Computed values

## Hf12 Ir3 Pt1 (Fm-3, #202)
r²SCAN results
density of states within about 0.4 eV of the Fermi energy: 1.029 states/eV per atom
mixing enthalpy with respect to Pm-3n Hf₃Pt and Pm-3n Hf₃Ir: 0.442 meV per atom

## Mg1 N6 Sc5 (C2/m, #12)
r²SCAN results
density of states within about 0.4 eV of the Fermi energy: 0.346 states/eV per atom

## C3 Nb3 Ta1 W2 (P3m1, #156)
HSEsol results
density of states within about 0.4 eV of the Fermi energy: 0.302 states/eV per atom

## Al4 In1 Y5 (P4/mmm, #123), neutral missing Al atom (site 1 of 2), 40-atom cell
r²SCAN results
density of states within about 0.4 eV of the Fermi energy: 0.451 states/eV per atom

## B1 Nb1 Se1 (R-3m, #166), neutral missing Se atom, 24-atom cell
LDA (VWN) results
density of states within about 0.4 eV of the Fermi energy: 0.266 states/eV per atom

## Au1 Bi1 In1 Ni3 (P3m1, #156), Pb incorporated on the In sublattice, 1 in 6
PBEsol results
density of states within about 0.4 eV of the Fermi energy: 0.559 states/eV per atom

## O1 Zr2 (P-31m, #162)
HSEsol results
remark: doubtful: the average over energy may be far from the value at the Fermi level itself, and can even change the other way
density of states within about 0.4 eV of the Fermi energy: 0.298 states/eV per atom

## Ir1 Rh1 Sn1 (Pnma, #62)
HSE06 results
density of states within about 0.4 eV of the Fermi energy: 0.416 states/eV per atom
mixing enthalpy with respect to Pnma Rh₂Sn and Pnma Ir₂Sn: 2.495 meV per atom

## RuAg6IrPd (Imm2)
PBEsol results
density of states within about 0.4 eV of the Fermi energy: 0.745 states/eV per atom
spin polarization ratio near the Fermi energy: -17.45 %
highest spin moment of any atom: 1.404 Bohr magnetons
mixing enthalpy with respect to Immm RuAg₆Pd₂ and Immm RuAg₆Ir₂: -2.714 meV per atom

## Ba2CoWO6 (Fm-3m)
SCAN results
density of states within about 0.4 eV of the Fermi energy: 0.333 states/eV per atom
spin polarization ratio near the Fermi energy: -99.81 %
highest spin moment of any atom: 2.644 Bohr magnetons
lab value: ordered moment = 2 μB (cubic double perovskite, rock-salt ordered, powder, for Co, 2 K, neutron diffraction)

## Al4 Sn1 Y1 (F-43m, #216)
HSE06 results
density of states within about 0.4 eV of the Fermi energy: 0.483 states/eV per atom

## Ga3 Y1 (R-3m, #166), Cd incorporated on the Ga sublattice (12-fold site), 1 in 36
HSE06 results
density of states within about 0.4 eV of the Fermi energy: 0.270 states/eV per atom

## Ba1 Se2 Te1 (P4mm, #99)
mBEEF results
remark: doubtful: the k-mesh, or the interpolation on it, may be too coarse
density of states within about 0.4 eV of the Fermi energy: 0.113 states/eV per atom

## C1 Si4 Sn3 (Cm, #8)
PBEsol results
density of states within about 0.4 eV of the Fermi energy: 0.173 states/eV per atom

## As4 Ca2 Ni3 Pd1 (P-4m2, #115), In incorporated on the Pd sublattice, 1 in 4
AM05 results
density of states within about 0.4 eV of the Fermi energy: 0.465 states/eV per atom

## Ag1 Ga3 Sr2 (Fmmm, #69), Zn incorporated on the Ga sublattice (site 1 of 2), 1 in 18
HISS results
density of states within about 0.4 eV of the Fermi energy: 0.447 states/eV per atom

## Cs4Mg2Pb2AsP3 (Fmm2)
PBEsol results
density of states within about 0.4 eV of the Fermi energy: 0.218 states/eV per atom
mixing enthalpy with respect to P-4m2 Cs₂MgPbP₂ and P-4m2 Cs₂MgPbAs₂: 0.180 meV per atom

## ZrTiSi (P31m), neutral Zr vacancy, 27-atom cell
LDA results
density of states within about 0.4 eV of the Fermi energy: 0.877 states/eV per atom

## Au1 Pt1 (P4/nmm, #129), neutral Au on the Pt site, 36-atom cell
HSE06 results
density of states within about 0.4 eV of the Fermi energy: 0.500 states/eV per atom

## Co2Ge (P4/nmm)
PBEsol results
density of states within about 0.4 eV of the Fermi energy: 1.116 states/eV per atom
spin polarization ratio near the Fermi energy: -59.68 %
highest spin moment of any atom: 0.978 Bohr magnetons

## Hf2Ta4NbC7 (I4mm), B substituting for C (site 7 of 7), 14.3% B
vdW-DF2 results
density of states within about 0.4 eV of the Fermi energy: 0.317 states/eV per atom

## Ag1 Zn5 (P-62m, #189), neutral Zn on the Ag site, 36-atom cell
PBEsol results
remark: doubtful
density of states within about 0.4 eV of the Fermi energy: 0.211 states/eV per atom

## Pd4 Sb4 Sr3 (Pmmm, #47), neutral Pd on the Sb site (10-fold site), 33-atom cell
r²SCAN results
density of states within about 0.4 eV of the Fermi energy: 0.331 states/eV per atom

## Au1 Ga2 Pt1 (P-3m1, #164), Si incorporated on the Ga sublattice, 16.7% Si
WC results
density of states within about 0.4 eV of the Fermi energy: 0.414 states/eV per atom

## P2 Ru3 Ti1 (Pmc2₁, #26), neutral missing Ru atom (site 2 of 3), 24-atom cell
HSE06 results
density of states within about 0.4 eV of the Fermi energy: 0.354 states/eV per atom

## Cu1 Li2 O4 Rh1 (P2/m, #10)
HSE06 results
density of states within about 0.4 eV of the Fermi energy: 0.127 states/eV per atom
spin polarization ratio near the Fermi energy: 8.31 %
highest spin moment of any atom: 0.596 Bohr magnetons

## C2 Ge3 (Imm2, #44), neutral missing Ge atom (next to 2 C), 30-atom cell
PBEsol results
remark: doubtful: it relaxed to a cell whose proportions differ from the given one's by over 8%
density of states within about 0.4 eV of the Fermi energy: 0.146 states/eV per atom

## V₂GaC MAX phase, Ag incorporated on the Ga sublattice, 1 in 8
HSE06 results
density of states within about 0.4 eV of the Fermi energy: 0.393 states/eV per atom

## Bi2Pd (Pa-3), Pb substituting for Bi, 1 in 16
PBEsol results
density of states within about 0.4 eV of the Fermi energy: 0.492 states/eV per atom

## Hf2Zr6ON (Fm-3m)
HSE12 results
density of states within about 0.4 eV of the Fermi energy: 0.557 states/eV per atom

## P1 S1 U1 (P4/nmm, #129), Br incorporated on the S sublattice, 12.5% Br
vdW-DF-cx+SOC results
density of states within about 0.4 eV of the Fermi energy: 1.536 states/eV per atom
net spin magnetic moment per cell: 10.66 Bohr magnetons
highest spin moment of any atom: 1.400 Bohr magnetons
maximum absolute local orbital moment: 1.827 Bohr magnetons

## W2Rh9Zn (P4/mmm), Co substituting for Rh (site 4 of 4), 11.1% Co
r²SCAN results
density of states within about 0.4 eV of the Fermi energy: 0.777 states/eV per atom